Calculated properties

Q: What does PBEsol, harmonic give for BaB2Se4 (I4/m, no. 87) (element: Ba)?
A: The lowest optical phonon frequency at Γ (PBEsol, negative if imaginary) is -54 1/cm, the PBEsol wavenumber of the highest mode at q = 0 with no LO-TO correction is 689 1/cm, the lowest cell-doubling zone-boundary phonon frequency from PBEsol (imaginary frequencies given as negative) is -47 1/cm, the PBEsol frequency of the most unstable phonon mode (negative, or 0 if no mode is unstable) is -54 1/cm and the upper edge of the PBEsol phonon spectrum is 701 1/cm.

Task: estimate the PBEsol, harmonic result for BaIn2Po4 (I422) (element: Ba).
Answer: lowest optical phonon frequency at Γ (PBEsol, negative if imaginary) 17 1/cm, PBEsol wavenumber of the highest mode at q = 0 with no LO-TO correction 160 1/cm, lowest cell-doubling zone-boundary phonon frequency from PBEsol (imaginary frequencies given as negative) 20 1/cm, PBEsol frequency of the most unstable phonon mode (negative, or 0 if no mode is unstable) 0 1/cm, upper edge of the PBEsol phonon spectrum 163 1/cm and PBEsol mean phonon frequency ⟨ω⟩ 77 1/cm

Q: What does PBEsol, harmonic give for Tl2DyCuTe3 (R3m) (element: Cu)?
A: The lowest optical phonon frequency at Γ (PBEsol, negative if imaginary) is 35 1/cm, the PBEsol wavenumber of the highest mode at q = 0 with no LO-TO correction is 202 1/cm, the lowest cell-doubling zone-boundary phonon frequency from PBEsol (imaginary frequencies given as negative) is 19 1/cm, the PBEsol frequency of the most unstable phonon mode (negative, or 0 if no mode is unstable) is 0 1/cm, the upper edge of the PBEsol phonon spectrum is 209 1/cm and the PBEsol mean phonon frequency ⟨ω⟩ is 83 1/cm.

Q: What does PBEsol, harmonic give for InS (Pnnm, no. 58) (element: In)?
A: The lowest optical phonon frequency at Γ (PBEsol, negative if imaginary) is 41 1/cm, the PBEsol wavenumber of the highest mode at q = 0 with no LO-TO correction is 318 1/cm, the lowest cell-doubling zone-boundary phonon frequency from PBEsol (imaginary frequencies given as negative) is 29 1/cm, the PBEsol frequency of the most unstable phonon mode (negative, or 0 if no mode is unstable) is 0 1/cm, the upper edge of the PBEsol phonon spectrum is 318 1/cm and the PBEsol mean phonon frequency ⟨ω⟩ is 170 1/cm.
Experiment gives it a highest zone-centre phonon of 317.6 cm⁻¹ (single crystal, 300 K, Raman scattering).

Task: estimate the PBEsol, harmonic result for CsGeI3 (R3m, no. 160) (element: Cs).
Answer: lowest optical phonon frequency at Γ (PBEsol, negative if imaginary) 28 1/cm, PBEsol wavenumber of the highest mode at q = 0 with no LO-TO correction 103 1/cm, lowest cell-doubling zone-boundary phonon frequency from PBEsol (imaginary frequencies given as negative) -1 1/cm and upper edge of the PBEsol phonon spectrum 161 1/cm

Task: estimate the PBEsol, harmonic result for Bi2Ba4O (I4mm, no. 107) (element: Ba).
Answer: lowest optical phonon frequency at Γ (PBEsol, negative if imaginary) 43 1/cm, PBEsol wavenumber of the highest mode at q = 0 with no LO-TO correction 229 1/cm, lowest cell-doubling zone-boundary phonon frequency from PBEsol (imaginary frequencies given as negative) 20 1/cm, PBEsol frequency of the most unstable phonon mode (negative, or 0 if no mode is unstable) 0 1/cm, upper edge of the PBEsol phonon spectrum 322 1/cm and PBEsol mean phonon frequency ⟨ω⟩ 95 1/cm

Task: estimate the PBEsol, harmonic result for Cu3Rb3Sb2 (R-3m, no. 166) (element: Cu).
Answer: lowest optical phonon frequency at Γ (PBEsol, negative if imaginary) -48 1/cm, PBEsol wavenumber of the highest mode at q = 0 with no LO-TO correction 251 1/cm, lowest cell-doubling zone-boundary phonon frequency from PBEsol (imaginary frequencies given as negative) -49 1/cm, PBEsol frequency of the most unstable phonon mode (negative, or 0 if no mode is unstable) -49 1/cm and upper edge of the PBEsol phonon spectrum 254 1/cm

Q: What does PBEsol, harmonic give for Sr4As2O (I4/mmm, no. 139) (element: Sr)?
A: The lowest optical phonon frequency at Γ (PBEsol, negative if imaginary) is 29 1/cm, the PBEsol wavenumber of the highest mode at q = 0 with no LO-TO correction is 353 1/cm, the lowest cell-doubling zone-boundary phonon frequency from PBEsol (imaginary frequencies given as negative) is -28 1/cm, the PBEsol frequency of the most unstable phonon mode (negative, or 0 if no mode is unstable) is -28 1/cm and the upper edge of the PBEsol phonon spectrum is 447 1/cm.

Task: estimate the PBEsol, harmonic result for AgTlI2 (I4/mcm, no. 140) (element: Tl).
Answer: lowest optical phonon frequency at Γ (PBEsol, negative if imaginary) 20 1/cm, PBEsol wavenumber of the highest mode at q = 0 with no LO-TO correction 137 1/cm, lowest cell-doubling zone-boundary phonon frequency from PBEsol (imaginary frequencies given as negative) 19 1/cm, PBEsol frequency of the most unstable phonon mode (negative, or 0 if no mode is unstable) 0 1/cm, upper edge of the PBEsol phonon spectrum 137 1/cm and PBEsol mean phonon frequency ⟨ω⟩ 61 1/cm

Task: estimate the PBEsol, harmonic result for K4TeSe2 (R-3m) (element: K).
Answer: lowest optical phonon frequency at Γ (PBEsol, negative if imaginary) 44 1/cm, PBEsol wavenumber of the highest mode at q = 0 with no LO-TO correction 146 1/cm, lowest cell-doubling zone-boundary phonon frequency from PBEsol (imaginary frequencies given as negative) 25 1/cm, PBEsol frequency of the most unstable phonon mode (negative, or 0 if no mode is unstable) 0 1/cm, upper edge of the PBEsol phonon spectrum 170 1/cm and PBEsol mean phonon frequency ⟨ω⟩ 99 1/cm

Task: estimate the PBEsol, harmonic result for Ba3N (P63/mcm, no. 193) (element: Ba).
Answer: lowest optical phonon frequency at Γ (PBEsol, negative if imaginary) 45 1/cm, PBEsol wavenumber of the highest mode at q = 0 with no LO-TO correction 383 1/cm, lowest cell-doubling zone-boundary phonon frequency from PBEsol (imaginary frequencies given as negative) 12 1/cm, PBEsol frequency of the most unstable phonon mode (negative, or 0 if no mode is unstable) 0 1/cm, upper edge of the PBEsol phonon spectrum 391 1/cm and PBEsol mean phonon frequency ⟨ω⟩ 117 1/cm